{"formula": "Ga-II", "sg": "I-43d", "experimental value": "Ga (Cmcm): volume 18.63 Å³/atom (220 K, diffraction)", "xc": "GGA-PBEsol", "cell volume per atom [Å³/atom]": 17.8}
{"formula": "S5SeSn3", "sg": "P3m1", "case": "at a pressure of 0.5 GPa", "xc": "r2SCAN+rVV10", "effective mass of electrons [m0]": 0.39}
{"formula": "HfN (hafnium nitride)", "sg": "P6_3/mmc", "xc": "GGA-PBE", "remark": "without LO-TO splitting", "highest phonon wavenumber at q = 0 (without LO–TO splitting) [1/cm]": 633}
{"formula": "S3Se5Sn2W2", "sg": "P3m1", "case": "at a pressure of 6 GPa", "xc": "PBE+D3(BJ)", "a-axis lattice constant [Å]": 3.354, "c [Å]": 23.65, "density [g/cm3]": 7.899, "⟨d_NN⟩ [Å]": 2.563, "shortest W–neighbor distance in the first coordination shell [Å]": 2.445, "longest W–neighbour distance in the first coordination sphere [Å]": 2.540}